Calculated properties

At the r2SCAN level, monoclinic Zr2Ta2NbRu [C2/m] shows an enthalpy of formation of -0.27 eV atom⁻¹. According to PET-MAD-S 1.6 (machine-learned potential), RbAg3F6 [Cmmm] has an enthalpy of formation of -1.63 eV atom⁻¹. According to PBEsol, Ca4ZnCu5In2 [Amm2] has an enthalpy of formation of -0.21 eV atom⁻¹. At the HSE06 level, trigonal VWSiC3 [P3m1] (remark: doubtful: it includes the strain energy of another functional's geometry) shows an enthalpy of formation of 0.21 eV atom⁻¹. At the MACE-MPA-0+D3(BJ) (machine-learned potential) level, orthorhombic AlGaS2Se [Cmc2_1] shows an enthalpy of formation of -0.90 eV atom⁻¹. According to TPSS, LaRuVSi2 [I-4m2] (remark: doubtful: it includes the strain energy of another functional's geometry) has an enthalpy of formation of -0.63 eV atom⁻¹. At the GAM level, Cu2FeAlO4 [P-31m] (remark: doubtful: it includes the strain energy of another functional's geometry) shows an enthalpy of formation of -1.16 eV atom⁻¹. At the SCAN level, orthorhombic YPb2 [Cmcm] (remark: doubtful: it includes the strain energy of another functional's geometry) shows an enthalpy of formation of -0.59 eV atom⁻¹. In the lab, YPb2 (phase not stated) shows a formation enthalpy of -111.7 kJ/mol (direct isoperibol calorimetry). According to PET-OMat-S (machine-learned potential), hexagonal Ti2CrN [P6_3/mmc] has an enthalpy of formation of -0.78 eV atom⁻¹. According to PBEsol, rhombohedral Mg2Sc2Pt3 [R-3m] has an enthalpy of formation of -0.97 eV atom⁻¹. At the LDA level, rhombohedral TaSn2S6 [R-3] (remark: doubtful: it includes the strain energy of another functional's geometry) shows an enthalpy of formation of -0.69 eV atom⁻¹. At the MS1 level, In2Al2NP3 [Pmm2] shows an enthalpy of formation of -0.44 eV atom⁻¹. At the r2SCAN level, monoclinic Tl3Ga5C6 [Pm] shows an enthalpy of formation of 0.98 eV atom⁻¹. According to LDA, SrPbHf2O6 [Pmma] (Pmma order with 33% unlike pairs) (remark: doubtful: it includes the strain energy of another functional's geometry) has an enthalpy of formation of -3.44 eV atom⁻¹. According to PBEsol, tetragonal YHfGe [I4/mmm] has an enthalpy of formation of -0.70 eV atom⁻¹. According to PBEsol, Ag3Ru4 [R-3m] has an enthalpy of formation of 0.26 eV atom⁻¹. According to vdW-DF-cx, cubic scandium monoantimonide (ScSb) [Pm-3m] has an enthalpy of formation of -0.67 eV atom⁻¹. As measured, ScSb (Fm-3m) has a formation enthalpy of -224 kJ/mol (298 K, direct synthesis calorimetry). At the AM05 level, rhombohedral PtAuAg2 [R-3m] (remark: doubtful: it includes the strain energy of another functional's geometry) shows an enthalpy of formation of -0.03 eV atom⁻¹. At the PET-OMAD-S (machine-learned potential) level, MgLaCuAsP [Cm] shows an enthalpy of formation of -0.88 eV atom⁻¹. According to LDA, rhombohedral MgZn4S3Se2 [R3m] (remark: doubtful: it includes the strain energy of another functional's geometry) has an enthalpy of formation of -0.87 eV atom⁻¹. At the revTPSS level, trigonal Cs2LiCrH6 [P-3m1] (FM) (remark: doubtful: it includes the strain energy of another functional's geometry) shows an enthalpy of formation of -0.26 eV atom⁻¹. According to optPBE-vdW, trigonal Co3Zn2Sn [P-3m1] has an enthalpy of formation of 0.00 eV atom⁻¹. At the BEEF-vdW level, SrNi2O3 [Cmmm] shows an enthalpy of formation of -1.47 eV atom⁻¹. At the PET-OMat-S (machine-learned potential) level, V4FeS4 [I4/m] shows an enthalpy of formation of -0.81 eV atom⁻¹.